DFT results

Q: What does MACE-MPA-0 (machine-learned potential) give for ZnNi$_{2}$PdSb$_{4}$ in P2/m (-3% (100) biaxial strain)?
A: The energy relative to the unstrained cell is 17.46 meV/atom and the mean in-plane stress, positive in tension is -4.696 GPa.

Q: What does GGA-PBEsol give for rock-salt SnTe (+2.25% (0001) biaxial strain) (remark: without LO-TO splitting)?
A: The highest zone-center phonon frequency is 39 cm-1.
In experiments on unstrained SnTe (rock salt, Fm-3m), the zone-centre TO phonon is 3.2 meV (4 K).

Q: What does GGA-PBE give for CuPt-ordered GaP$_{0.5}$As$_{0.5}$ (under uniaxial strain of +0.5% in the [11$\bar{2}$0] direction)?
A: The volume is 22.3 Å³/atom.

Task: estimate the MACE-MPA-0 (machine-learned potential) result for GaScO$_{3}$ in R3c.
Answer: formation energy -2.80 eV/atom

Q: What does SevenNet-0 (machine-learned potential) give for VNbCe$_{2}$O$_{8}$ in I$\bar{4}$ (remark: without LO-TO splitting)?
A: The highest zone-center phonon frequency is 736 cm-1.

Q: What does GGA-PBE give for ZnBa$_{2}$GeO$_{5}$ in Pmm2?
A: The density of states within about 0.2 eV of the Fermi level is 0.104 states/eV per atom.

Q: What does GGA-PBE give for Zn$_{3}$FeY$_{4}$Dy$_{6}$ in P6$_{3}$/mmc?
A: The volume is 26.1 Å³/atom.

Task: estimate the PBE+D3(BJ) result for ordered Cd$_{0.5}$Mg$_{0.5}$Cl$_{2}$ in C2/m.
Answer: mean distance from the Mg site to its 6 nearest neighbours 2.527 Å

Task: estimate the PBE+U result for MnBi$_{2}$ZnO$_{6}$ in R3.
Answer: formation energy -1.71 eV/atom

Q: What does PET-MAD-S 1.6 (machine-learned potential) give for Ti3Nb2Al3 in P63/mcm?
A: The elastic constant C44 is 45.30 GPa, the Poisson's ratio (Hill average) is 0.294, the longitudinal speed of sound in a polycrystal is 6.249 km/s, the transverse speed of sound in a polycrystal is 3.378 km/s and the elastic Debye temperature is 432.9 K.

Task: estimate the r²SCAN result for Ge3Si in P3m1 (+0.75% biaxial strain in the (0001) plane).
Answer: strain normal to the (0001) plane -0.194 %

Task: estimate the GGA-PBEsol result for chalcopyrite MgSiN$_{2}$ in I$\bar{4}$2d (under uniaxial strain of -1.6% in the [001] direction).
Answer: volume 10.6 Å³/atom

Q: What does PET-OMat-S+D3(BJ) (machine-learned potential) give for HgTe in P3221?
A: The lowest optical phonon at the zone centre (negative if imaginary) is 27.28 cm⁻¹.

Task: estimate the GGA-PBEsol result for Ba$_{2}$PCl in R$\bar{3}$m (remark: doubtful).
Answer: static dielectric constant 16.9

Q: What does r2SCAN+D3(BJ) give for ordered In$_{0.5}$Al$_{0.5}$Sb in P$\bar{4}$m2 (remark: without LO-TO splitting)?
A: The highest zone-center phonon frequency is 317 cm-1.

Q: What does HSE06@PBE give for wurtzite BeS?
A: The theoretical smallest direct gap is 6.220 eV.

Q: What does GGA-PBE give for InScYN$_{3}$ in Imm2?
A: The lowest optical phonon at the zone centre (negative if imaginary) is 112.9 cm⁻¹, the mean electronic relative permittivity is 9.572 and the long-wavelength refractive index (mean over directions) is 3.094.

Q: What does GW (G0W0 from PBE) give for SiGe3O8 in Immm (-3% biaxial strain in the (001) plane)?
A: The theoretical band gap is 5.05 eV.

Q: What does PBE+D3(BJ) give for 2H-WSe$_{2}$ (under uniaxial strain of +3% in the [11$\bar{2}$0] direction) (remark: without LO-TO splitting)?
A: The highest zone-center phonon frequency is 302 cm-1.
When unstrained WSe2 (P63/mmc) is measured, the highest zone-centre phonon is 310 cm⁻¹ (resonant Raman scattering).

Q: What does PET-MAD-S 1.6 (machine-learned potential) give for CsW3Cl9 in P-3 (+0.8% biaxial strain in the (0001) plane)?
A: The volume is 26.5 Å³/atom.

Q: What does GGA-PBE give for MoTa$_{2}$O$_{8}$ in Cmmm (remark: doubtful)?
A: The density of states within about 0.4 eV of the Fermi level is 0.052 states/eV per atom.

Task: estimate the r²SCAN result for NbO$_{2}$ in C2/m (+1.2% (100) biaxial strain).
Answer: longest distance from Nb to its first shell of neighbours 2.526 Å and strain normal to the (100) plane -1.236 %

Task: estimate the GGA-PBEsol result for B$_{3}$PAs$_{2}$ in Imm2 (+2.4% (100) biaxial strain, out-of-plane dimension fixed) (remark: without LO-TO splitting).
Answer: highest zone-center phonon frequency 722 cm-1

Q: What does MACE-MPA-0 (machine-learned potential) give for TiTaN$_{2}$ in Imm2 (remark: without LO-TO splitting)?
A: The highest zone-center phonon frequency is 572 cm-1.

Q: What does HSE give for AlInGa4P4As2 in Cm?
A: The theoretical band gap is 2.00 eV.

Q: What does GGA-PBE give for Al$_{2}$CuTi in Imm2 (uniaxially strained by +4.5% along [010], zero transverse strain)?
A: The density of states within about 0.2 eV of the Fermi level is 0.874 states/eV per atom, the mean Fermi velocity is 3.423 10⁵ m/s and the energy relative to the unstrained cell is 18.25 meV/atom.

Q: What does HSE06@PBE give for ordered AlP$_{0.5}$As$_{0.5}$ in R3m (-2.4% (0001) biaxial strain)?
A: The theoretical smallest direct gap is 2.901 eV.

Task: estimate the PBE+U result for ZnCo$_{3}$Rb$_{4}$F$_{12}$ in Cmmm.
Answer: volume 14.6 Å³/atom

Task: estimate the DFT-LDA result for GaTe in F-43m.
Answer: density of states within about 0.2 eV of the Fermi level 0.908 states/eV per atom, mean Fermi velocity 4.320 10⁵ m/s and energy relative to the P-6m2 structure 342.1 meV/atom

Task: estimate the GGA-PBEsol result for Sb$_{6}$AlP$_{4}$As$_{3}$ in R3m.
Answer: density 4.355 g/cm³, mean distance to the nearest neighbour 2.576 Å, lattice constant a 3.798 Å, lattice constant c 101.3 Å and mean distance from the Sb site to its 4 nearest neighbours 2.876 Å

Task: estimate the r²SCAN result for W$_{2}$MoN$_{3}$ in I4/mmm (under an applied pressure of 6 GPa).
Answer: volume 10.1 Å³/atom

Task: estimate the GGA-PBE result for K$_{6}$Si$_{2}$O$_{7}$ in P2$_{1}$/c (under an applied pressure of 4 GPa).
Answer: volume 16.3 Å³/atom
As measured, K6Si2O7 (P21/c) at ambient pressure has a volume of 17.05 Å³/atom (diffraction).